PET-OMat-S (machine-learned potential) predicts that UBi (Fm-3m) has a mean atomic volume of 33 Å³ per atom. As measured, UBi (Fm-3m) has a volume of 32.22 Å³/atom (diffraction).

PET-OMat-S (machine-learned potential) gives K2Sb2STe3 (P1, No. 1) a mean atomic volume of 40 Å³ per atom.

r2SCAN gives Rb2SrCr2O8 (R-3m, No. 166) a mean atomic volume of 16 Å³ per atom.

r2SCAN predicts that ordered Ta0.5Nb0.5 (R-3m, No. 166) has a mean atomic volume of 19 Å³ per atom.

PET-MAD-S 1.6 (machine-learned potential) gives aluminum orthovanadate (C2/m, No. 12) a mean atomic volume of 11 Å³ per atom.

PET-OMAD-S (machine-learned potential) gives MgZnW2O8 (P2) a mean atomic volume of 11 Å³ per atom.

r2SCAN gives Pt4Ni3Ga (I4/mmm, No. 139) (remark: doubtful) a mean atomic volume of 13 Å³ per atom.

r2SCAN predicts that Co2Ga2Sn (P-3m1, No. 164) has a mean atomic volume of 15 Å³ per atom.

OFR2 predicts that CoPt7 (Fm-3m, No. 225) has a mean atomic volume of 15 Å³ per atom.

MACE-MPA-0+D3(BJ) (machine-learned potential) predicts that CaInO2Cl (C2/m, No. 12) has a mean atomic volume of 18 Å³ per atom.

PBEsol gives Mn2Ge (I4/mmm, No. 139) a mean atomic volume of 13 Å³ per atom.

HSE06 predicts that LaSc3As4Te4 (Pm) has a mean atomic volume of 24 Å³ per atom.

PBEsol+D3(BJ) gives B5P2AsBiSb (P1, No. 1) a mean atomic volume of 14 Å³ per atom.

r2SCAN gives InGa2Al3SbP5 (R3, No. 146) a mean atomic volume of 23 Å³ per atom.

PBEsol predicts that Ir4BiSb3Se4 (R3, No. 146) has a mean atomic volume of 20 Å³ per atom.

LDA gives SrAsP2 (Cm, No. 8) a mean atomic volume of 22 Å³ per atom.

HSE06 gives CuAgIn12Bi2 (I4/mmm) a mean atomic volume of 26 Å³ per atom.

PET-OMAD-S (machine-learned potential) gives Sc4Zr2Al2SiC (I4/mmm) a mean atomic volume of 20 Å³ per atom.

r2SCAN+rVV10 predicts that Sr2Pb4O4BrCl3 (P1) has a mean atomic volume of 24 Å³ per atom.

PET-OMat-S (machine-learned potential) gives Pb2CdSeTe2 (Imm2, No. 44) a mean atomic volume of 31 Å³ per atom.

r2SCAN+rVV10 predicts that Ta2Nb2Mn (I4/mmm, No. 139) has a mean atomic volume of 16 Å³ per atom.

PBEsol gives BaAs (P-62m, No. 189) a mean atomic volume of 35 Å³ per atom.

PBEsol gives Co3AuN (Pm-3m, No. 221) a mean atomic volume of 11 Å³ per atom.

r2SCAN predicts that orthorhombic CaVO3 (Pnma, No. 62) has a mean atomic volume of 11 Å³ per atom.

MACE-MPA-0 (machine-learned potential) predicts that TiV4Pt5 (P4/mmm, No. 123) has a mean atomic volume of 14 Å³ per atom.

r2SCAN gives Al2BP2As (P3m1, No. 156) a mean atomic volume of 18 Å³ per atom.

r2SCAN gives InGaAlN3 (Pmm2) a mean atomic volume of 12 Å³ per atom.

PBEsol predicts that HfTiAs (I4/mmm, No. 139) has a mean atomic volume of 17 Å³ per atom.

r2SCAN predicts that VCu5 (P2/m, No. 10) has a mean atomic volume of 12 Å³ per atom.

MACE-MPA-0 (machine-learned potential) gives HfTi3Bi2P2 (P3m1, No. 156) a mean atomic volume of 19 Å³ per atom.

rVV10 predicts that MgFeIr2 (Fm-3m, No. 225) has a mean atomic volume of 14 Å³ per atom.

PBEsol gives Ba3Zn4Ge2 (C2/m, No. 12) a mean atomic volume of 27 Å³ per atom.